Within DFT (PBE), alpha-Ti2O3 is found to have a volumetric mass density of 4.54 g cm⁻³, an energy above the convex hull of competing phases of -22 meV per atom, a cohesive energy of 6.87 eV/atom and a total density of states (TDOS) at EF of 0.41 per eV per atom. In experiments on Ti2O3 (R-3c), the density is 4.59 g/cm³ and the cohesive energy is 6.666 eV per atom. Within DFT (PBE), Nb3CrS6 in P6322 is found to have a max. atomic moment of 2.63 μ_B, a magnetization of 0.20 T, a magnitude of the spin polarization at the Fermi level of 92 % and an energy of the lowest non-ferromagnetic order relative to the ferromagnetic state of 23 meV per magnetic atom. In experiments on it, the saturation moment per atom is 0.29 μB (sqrt3 x sqrt3 Cr-intercalated 2H-NbS2, 4.2 K, M(H) magnetometry). Cd3Tl2Te4 in P-4m2 was studied in HSE06 hybrid DFT, where its calculated energy gap equals 1.36 eV. Within r2SCAN meta-GGA, Bi2Ba5O9Cl2 in R32 is found to have a volumetric mass density of 5.49 g cm⁻³, an energy above the convex hull of competing phases of 13 meV per atom and a cohesive energy of 4.66 eV/atom. Within r2SCAN meta-GGA, TmNd3O6 in P3m1 is found to have a formation energy per atom of -3.68 eV/atom. Within r2SCAN+rVV10, PbFCl-type EuBrF in P4/nmm (remark: the magnetic order is undecided) is found to have a max. atomic moment of 6.77 μ_B, a magnetization of 1.30 T and an energy of the lowest non-ferromagnetic order relative to the ferromagnetic state of 0.0 meV per magnetic atom. Within r2SCAN0, BeCaF4 in Cmcm is found to have a formation energy per atom of -3.99 eV/atom. Mg2TiO6Te in P-3 was studied in r2SCAN+rVV10, where its calculated energy gap equals 3.81 eV. Within r2SCAN meta-GGA, BiSnI2 in R-3m is found to have a volumetric mass density of 5.72 g cm⁻³, an energy above the convex hull of competing phases of 23 meV per atom and a cohesive energy of 2.39 eV/atom. Within r2SCAN+U+rVV10, VTl4Cl6 in Im-3m is found to have a formation energy per atom of -1.21 eV/atom. Within r2SCAN meta-GGA, Al7Cu2Ca3 in R-3m is found to have a magnetic moment of 0.00 Bohr magnetons per atom. Within r2SCAN meta-GGA, BaO2H2 in Pnma is found to have a formation energy per atom of -1.92 eV/atom. When BaO2H2 (phase not stated) is measured, the formation enthalpy is -944.7 kJ/mol (298 K). NaMnB2O5 in P-1 was studied in r2SCAN+U, where its atomic volume equals 10.4 Å³/atom. Within r2SCAN meta-GGA, CdHg4S5 in C2 is found to have an atomic volume of 26.5 Å³/atom. Within r2SCAN+U, BaMn2O3 in Immm is found to have an atomic volume of 14.2 Å³/atom. As measured, BaMn2O3 (Immm) has a volume of 14.23 Å³/atom (diffraction). Within r2SCAN meta-GGA, BaSrHfZrO6 in F-43m is found to have a magnetic moment of 0.00 Bohr magnetons per atom. Within r2SCAN meta-GGA, Ir4NiHf5 in Cmcm is found to have an atomic volume of 17.6 Å³/atom. Within HSE06 hybrid DFT, SrCO3 in P21/m is found to have a calculated minimum direct band gap of 6.65 eV, a volumetric mass density of 3.62 g cm⁻³ and an energy above the convex hull of competing phases of 12 meV per atom. As measured, SrCO3 (strontianite, Pnma) has a density of 3.7 g/cm³ (298 K). Within r2SCAN meta-GGA, CdKAs in P4/nmm is found to have a volumetric mass density of 4.54 g cm⁻³, an energy above the convex hull of competing phases of -102 meV per atom and a cohesive energy of 2.16 eV/atom. Within r2SCAN meta-GGA, CoF4 in Cmce is found to have a formation energy per atom of -1.80 eV/atom. Within r2SCAN meta-GGA, RuMgYH6 in F-43m is found to have a formation energy per atom of -0.47 eV/atom. Fe2TmO4 in R-3m was studied in r2SCAN meta-GGA, where its atomic volume equals 12.0 Å³/atom. Within r2SCAN+U, Co8Ba8O23 in P1 is found to have a volumetric mass density of 6.01 g cm⁻³. CsNaCr2S4 in Imma was studied in DFT (PBE), where its magnetic moment equals 0.75 Bohr magnetons per atom. Within r2SCAN meta-GGA, CoLi2Si2N5 in Cmc21 is found to have a magnetic moment of 0.00 Bohr magnetons per atom. Li4Ni3GaGe2 in R3m was studied in r2SCAN meta-GGA, where its atomic volume equals 12.5 Å³/atom. Within r2SCAN+rVV10, Hg4Au3Ag5P8 in P2/m is found to have an atomic volume of 21.1 Å³/atom. Within DFT (PBE), Pt5LaAs in P4/mmm is found to have an atomic volume of 18.3 Å³/atom. Within r2SCAN meta-GGA, MoHf2Ge2 in P4/mbm is found to have a bulk modulus B of 172 GPa. Mn2KCsN4 in F-43m was studied in r2SCAN meta-GGA, where its formation energy per atom equals -0.33 eV/atom. TaBaO2F3 in P21 was studied in r2SCAN+rVV10, where its formation energy per atom equals -3.66 eV/atom. Within r2SCAN meta-GGA, AuIrCa2 in Fm-3m is found to have an atomic volume of 21.2 Å³/atom.